DFT results

HgO (space group Ibca) | r2SCAN+D4 | calculated band gap: 1.65 eV; vs observed: HgO (Pnma): band gap = 2.19 eV (powder, photoconductivity)
LaCuS2 (space group P21/c) | an optimally tuned hybrid with spin-orbit coupling | calculated band gap: 2.48 eV
tetragonal Mn6OsIr6 (space group No. 139) | r²SCAN | volume: 13.8 Å³/atom
fergusonite yttrium niobate (space group No. 15) | G0W0 from r2SCAN, before the exciton | calculated band gap by G0W0, before the exciton: 5.68 eV
hexagonal EuPt4B (space group No. 191) | r²SCAN | energy of formation: -0.76 eV/atom
orthorhombic GaSeBr (space group No. 62), gap: HSE06, wavelength: 589, thickness: 500 | r2SCAN+rVV10 with independent particles and HSE06's gap | spread of the onset of absorption between polarisations: 0.20 eV | absorption coefficient at 589 nm: 0.00 per μm | limiting solar efficiency of a film 500 nm thick: 2.4 % | electronic permittivity by independent particles: 5.09 | Abbe number: 15.0
rhombohedral Sr7Mn3F20 (space group No. 166) | r2SCAN+U | volume: 14.8 Å³/atom
orthorhombic Ra2BiO4 (space group No. 65) | r²SCAN | energy of formation: -2.14 eV/atom
hexagonal KCuSe (space group No. 194) | r²SCAN | volume: 24.1 Å³/atom
cubic LiLuCd2 (space group No. 225) | r²SCAN | energy of formation: -0.23 eV/atom
rhombohedral Sc3In3TeO12 (space group No. 146) | r²SCAN | volume: 11.9 Å³/atom
orthorhombic IrPSe (space group No. 29), start: HSE06 | G0W0 from HSE06 | least direct gap by G0W0 from HSE06: 2.89 eV | excess of the least direct gap over the band gap by G0W0 from HSE06: 0.78 eV
Rb2TlCuF6 (space group Fm-3m) | r²SCAN | energy of formation: -2.35 eV/atom
monoclinic NaMn2AlO6 (space group No. 12) | r2SCAN+rVV10 | volume: 11.5 Å³/atom
BaCo4S4 (space group Cmmm) | r²SCAN (remark: the magnetic order is undecided) | net moment: 0.00 μB/atom
orthorhombic Cs3SbS3 (space group No. 36) | r2SCAN+rVV10 | density: 3.70 g/cm³ | energy above competing phases: 82 meV/atom | cohesive energy: 3.16 eV/atom